Calculated properties

DFT-PBEsol run on gurimite (barium orthovanadate), -0.5% uniaxial strain along [1-100] finished: volume = 15.4 Å³/atom; vs measured: unstrained Ba3V2O8 (R-3m): volume = 15.70 Å³/atom (diffraction)